PET-OMAD-S (machine-learned potential) gives 15R-ZnS [R3m] ((0001) plane strained biaxially by -2%) a volume per atom of 18.7 Å³ per atom. Experimentally, unstrained ZnS (15-layer polytype, R3m) has a volume of 19.85 Å³/atom (diffraction). DFT (PBE) predicts that orthorhombic Ni4AuCuSn2 [Amm2] (remark: doubtful: it includes the strain energy of another functional's geometry) has a formation enthalpy of -0.07 eV per atom. DFT (PBEsol) gives ferroelectric NaNO2 (under +1.5% shear between [001] and [100]) an average nearest-neighbor distance of 1.566 Å, a minimum first-shell coordination distance d_min of O of 1.267 Å and a maximum first-shell O–neighbour separation r_max of 1.267 Å. HSEsol gives orthorhombic Sr2TiSnO6 [Amm2] (in the unit cell of Ba2TiSnO6) a calculated lowest direct bandgap of 4.500 eV. PET-OMAD-S (machine-learned potential) predicts that ScTaInC [P63mc] (-1.6% biaxial strain in the (0001) plane) has a volume per atom of 15.9 Å³ per atom. DFT (PBE) predicts that monoclinic MoSi3C4 [Cm] (uniaxial strain ∥ [001]: -2%) has a maximum first-shell C–neighbour separation r_max of 2.119 Å and a strain averaged over the two transverse directions of 0.488 %. HSE06@PBE predicts that beta-Si3N4 (pressurized to 8 GPa) has a calculated lowest direct bandgap of 6.150 eV. In the lab, Si3N4 (Fd-3m) at ambient pressure shows a band gap of 4.85 eV (powder, soft X-ray emission and absorption). r2SCAN meta-GGA predicts that orthorhombic BiVSe4 [Cmcm] has a mass per unit volume of 5.089 g/cc, an average nearest-neighbor distance of 2.343 Å, a unit-cell parameter a of 9.256 Å, a b-axis length of 8.149 Å, a c-axis length of 9.964 Å and a mean distance between the vanadium site and the 4 closest atoms of 2.278 Å.